DFT (PBEsol) gives MgGeO3 [Cm] (+1% uniaxial strain along [100]) (remark: doubtful: the gap is so narrow that the bands may be inverted) a hole effective mass m$_h$* harmonically averaged over directions of 3.757 m₀.

CHGNet 0.3.0 (machine-learned potential) predicts that In$_3$AlSc$_2$N$_6$ [P1, #1] has a V/N of 14.6 Å³/atom.

DFT-LDA predicts that GaInSc$_4$N$_6$ [C2/m, #12] (remark: doubtful: it includes the strain energy of another functional's geometry) has a formation enthalpy of -1.61 eV per atom.

HSE03 gives NbFeBa$_2$O$_6$ [P4/mmm, #123] (remark: not the ground state) a net magnetization of 0.50 μ_B/atom.

r2SCAN meta-GGA gives Al2NP [P3m1] a K$_0$ of 122 GPa.

PW91 predicts that GaScS$_3$ [P3m1, #156] (at 1 GPa) has a calculated energy gap of 1.34 eV.

DFT (PBEsol) predicts that a nanosheet of ZrS$_2$ (isotropic in-plane strain of +1.5%) has an IP of 6.47 eV.

PBE+D3(BJ) gives ZrTe$_2$O$_8$ [P$\bar{3}$m1, #164] a crystal density of 4.156 g/cc, an average distance from each atom to its closest neighbor of 1.846 angstrom, a cell length a of 5.805 angstrom, a length of lattice vector c of 6.496 angstrom and a mean distance d$_{avg}$ of the 4 nearest atoms from the Te site of 1.829 angstrom.

HSE06 hybrid DFT predicts that CdI2-type HfSe$_2$ (+1% biaxial (0001) strain at constant perpendicular cell length) has a calculated energy gap of 0.97 eV. Experiment gives unstrained HfSe2 (P-3m1) a band gap of 1.1 eV.

HSE06@PBE gives ordered Rb$_{0.5}$K$_{0.5}$CdF$_3$ [Fm$\bar{3}$m, #225] a calculated energy gap of 4.99 eV.

DFT (PBE) predicts that Zn [P6/mmm, #191] has an electronic density of states near the Fermi level (within about 0.2 eV) of 0.321 states/eV per atom and an average Fermi velocity of 12.96 10⁵ m/s.

PBE+D3(BJ) predicts that MgTe [Fm$\bar{3}$m, #225] (initially in the B1 phase) has a cell length a of 5.878 angstrom, a crystal density of 4.969 g/cc, an average distance from each atom to its closest neighbor of 2.939 angstrom and a minimum distance from Mg to any other atom of 2.939 angstrom. Experimentally, MgTe (wurtzite, P63mc) has a density of 3.85 g/cm³.

PET-OMAD-S+D3(BJ) (machine-learned potential) predicts that Mg2CdZnS4 [P3m1] has a formation enthalpy of -1.12 eV per atom.

optB88-vdW gives MoZrN$_2$ [P$\bar{6}$m2, #187] a V/N of 13.1 Å³/atom.

DFT-LDA gives Cs$_3$BrI$_2$ [P4/mmm, #123] ((001) biaxial strain, ε = +1%) a V/N of 41.4 Å³/atom.

optB88-vdW gives NiRu$_2$Ge$_2$Si [P3m1, #156] (at 9 GPa) an electronic density of states near the Fermi level (within about 0.2 eV) of 0.944 states/eV per atom.

PBE0@PBE gives ordered InGa$_{0.5}$Al$_{0.5}$Se$_3$ [Cm, #8] a calculated energy gap of 1.86 eV.

DFT (PBEsol) predicts that ZrMg [Pm-3m] (remark: without LO-TO splitting) has a maximum zone-center phonon frequency (no LO-TO splitting) of 270 cm⁻¹.

HSE03 predicts that FeAgO$_2$ [Cmcm, #63] (+2% strain applied along the [100] axis) has a calculated energy gap of 2.14 eV. Experiment gives unstrained FeAgO2 (3-layer polytype, R-3m) an optical gap of 1.82 eV (powder, diffuse reflectance).

LAK predicts that ordered Ba$_{0.5}$Sr$_{0.5}$ZrO$_3$ [P4/mmm, #123] has a calculated energy gap of 3.88 eV.

DFT (PBEsol) predicts that As [Pm-3m] has an electronic density of states near the Fermi level (within about 0.2 eV) of 0.420 states/eV per atom, a G$_{VRH}$ of 41.65 GPa, a Hill-averaged Young's modulus of 107.9 GPa, an elastic constant C$_{11}$ of 196.4 GPa, an elastic constant C$_{12}$ of 33.13 GPa and an elastic constant C$_{44}$ of 25.60 GPa. In the lab, As (R-3m) shows a Young's modulus of 75.8 GPa.

DFT-LDA gives HfMg$_2$GeO$_6$ [R3, #146] a formation enthalpy of -3.05 eV per atom.

DFT (PBE) gives ScHfMg$_2$Ca$_2$Ge$_4$ [Amm2, #38] ((001) biaxial strain, ε = -0.8%) an electronic density of states near the Fermi level (within about 0.2 eV) of 0.355 states/eV per atom.

DFT (PBEsol) predicts that ordered AlAs$_{0.25}$Sb$_{0.75}$ [Cmmm, #65] (at 6 GPa) has an electronic density of states near the Fermi level (within about 0.2 eV) of 0.434 states/eV per atom.